Computed values

Q: What does WC give for ordered Hf₀.₂₅Zr₀.₇₅N in Pm3̄m, no. 221?
A: The volume is 11.8 Å³ per atom.

Q: What does SevenNet-0 (machine-learned potential) give for YZnTlC2 in P-4m2?
A: The volume is 17.7 Å³ per atom.

Q: What does r²SCAN give for orthorhombic TiBaO₃ (+2.4% (100) biaxial strain)?
A: The volume is 13.6 Å³ per atom.
When unstrained TiBaO3 (Amm2) is measured, the volume is 12.87 Å³/atom (diffraction).

Task: estimate the SevenNet-l3i5 (machine-learned potential) result for Ru2WVO8 in Cmmm.
Answer: volume 11.1 Å³ per atom

Task: estimate the MACE-MPA-0 (machine-learned potential) result for MgLi₆O₄ in P6₃mc, no. 186.
Answer: volume 9.4 Å³ per atom

Task: estimate the MACE-MPA-0 (machine-learned potential) result for Al₃In₃N₄P₂ in P3m1, no. 156 (at a pressure of 9 GPa).
Answer: volume 14.9 Å³ per atom

Q: What does PBE give for Ir2Al9 in P21/c (-3.6% uniaxial strain along [001])?
A: The volume is 16.1 Å³ per atom.
In experiments on unstrained Ir2Al9 (P21/c), the volume is 16.23 Å³/atom (diffraction).

Q: What does r²SCAN give for Nb₂TaC₃ in Immm, no. 71 (-1% (001) biaxial strain)?
A: The volume is 11.1 Å³ per atom.

Task: estimate the r²SCAN result for NiCu₃ in Pm3̄m, no. 221.
Answer: volume 11.2 Å³ per atom

Task: estimate the PBEsol result for GeSi₂ in Imm2, no. 44 (+1.6% (001) biaxial strain).
Answer: volume 21.2 Å³ per atom

Q: What does r²SCAN give for SnSi₅C₄Ge₂ in Cm, no. 8?
A: The volume is 14.4 Å³ per atom.

Q: What does r²SCAN give for La2ScAlO6 in P4/mmm?
A: The volume is 12.1 Å³ per atom.

Q: What does LDA give for Hf₃SnO₈ in P3m1, no. 156 (+1% (0001) biaxial strain)?
A: The volume is 29.2 Å³ per atom.

Q: What does LDA give for zinc-blende AlAs in F-43m (at 2 GPa)?
A: The volume is 21.8 Å³ per atom.
In the lab, AlAs (F-43m) at ambient pressure shows a volume of 22.67 Å³/atom (diffraction).

Task: estimate the Tersoff (force field) result for alpha-cristobalite SiO₂ in P4₁2₁2, no. 92 (-1% uniaxial strain parallel to [001]).
Answer: volume 15.2 Å³ per atom
In the lab, unstrained SiO2 (P41212) shows a volume of 14.36 Å³/atom (301 K, diffraction).

Q: What does PET-OMAD-S (machine-learned potential) give for ZrN in P63/mmc (+1.6% biaxial strain in the (0001) plane)?
A: The volume is 12.0 Å³ per atom.
Experimentally, unstrained ZrN (Fm-3m) has a volume of 11.99 Å³/atom (diffraction).

Q: What does PBEsol give for ordered Si₀.₅Ge₀.₂₅Sn₀.₂₅ in P4̄m2, no. 115 (+1% (110) biaxial strain)?
A: The volume is 24.4 Å³ per atom.

Q: What does PET-MAD-S 1.6 (machine-learned potential) give for Ti₂ScRbO₆ in I4̄2m, no. 121?
A: The volume is 11.3 Å³ per atom.

Q: What does PBE+D3(BJ) give for SnZnO₂ in Pm, no. 6?
A: The volume is 15.0 Å³ per atom.

Q: What does PET-OMat-S (machine-learned potential) give for Mg₄As₂Se in P4/mmm, no. 123?
A: The volume is 23.3 Å³ per atom.

Q: What does r²SCAN give for MgCd2ZnS4 in P3m1?
A: The volume is 23.2 Å³ per atom.

Task: estimate the PBEsol result for ordered In₀.₂₅Ga₀.₇₅As in P4̄m2, no. 115.
Answer: volume 24.0 Å³ per atom

Q: What does PBE give for Pb2ZrTiO6 in Pmm2 (-1.5% biaxial strain in the (100) plane)?
A: The volume is 13.7 Å³ per atom.

Task: estimate the SevenNet-l3i5 (machine-learned potential) result for Ni₃Pd₃CoMn in P4̄m2, no. 115.
Answer: volume 12.9 Å³ per atom